Formula & Symmetry & Case & Functional & Remark & Result & expt. \\
\hline
monoclinic Pt$_3$IrSi$_4$ & #6 & - & DFT-PBE & - & mean distance from the Pt site to its 10 nearest neighbours 2.686 Å & - \\
rhombohedral Al$_2$YLuO$_6$ & #155 & external pressure of 3 GPa & HSE06@PBE & - & calculated band gap 7.23 eV & - \\
monoclinic RhRu$_5$ & #12 & (001)-plane biaxial strain: +2.4% & DFT-PBEsol & - & density of states within about 0.2 eV of the Fermi level 1.095 states/eV per atom; energy relative to the unstrained cell 32.57 meV/atom; mean in-plane stress, positive in tension 15.89 GPa & - \\
tetragonal Al$_2$MoTi & #123 & - & BLYP & - & energy of formation -0.24 eV per atom & - \\
rhombohedral Mg$_2$AsI & #160 & - & MACE-MPA-0 (machine-learned potential) & - & lowest optical phonon at the zone centre (negative if imaginary) 50.79 cm⁻¹ & - \\
monoclinic NiPtGe$_2$ & #11 & (001)-plane biaxial strain: +1.5% & DFT-PBEsol & - & calculated band gap 0.00 eV & - \\
orthorhombic Mn$_2$CdKF$_7$ & #74 & - & PBE+U & - & energy of formation -2.85 eV per atom & - \\
orthorhombic VMgNa$_2$F$_7$ & #74 & - & PBE+U & - & volume 13.1 Å³ per atom & - \\
Ce2ZrO6 & Immm & +1% biaxial strain in the (100) plane & MACE-MPA-0 (machine-learned potential) & - & energy relative to the unstrained cell 2.135 meV/atom; mean in-plane stress, positive in tension 2.659 GPa & - \\
cubic NbC & #216 & - & DFT-PBE & without LO-TO splitting & top optical phonon 575 cm⁻¹ & NbC (Fm-3m): zone-centre TO phonon = 17 THz (zone-centre optical mode, TO and LO not distinguished) \\
rock salt PbTe & - & - & B3PW91 & - & calculated band gap 1.57 eV & band gap = 0.32 eV (direct) \\
gamma-AgMgSb & - & (001)-plane biaxial strain: +2.4% & DFT-PBEsol & - & volume 22.9 Å³ per atom & unstrained AgMgSb (I-4c2): volume = 22.27 Å³/atom (diffraction) \\